{"formula": "monoclinic Fe2Pt4S3Se", "sg": "Cm", "xc": "r2SCAN+rVV10", "average volume per atom [A^3/atom]": 14.9}
{"formula": "Sr3CaO4", "sg": "Cmmm", "xc": "r²SCAN", "average volume per atom [A^3/atom]": 16.4}
{"formula": "orthorhombic cadmium metavanadate", "sg": "Amm2", "xc": "HSE06", "average volume per atom [A^3/atom]": 17.2, "measured": "CdV2O6 (C2/m): volume = 12.01 Å³/atom (diffraction)"}
{"formula": "orthorhombic GeLi2PbS3Se", "sg": "Cmc21", "case": "Cm order with 39% unlike pairs", "xc": "r²SCAN", "average volume per atom [A^3/atom]": 21.7}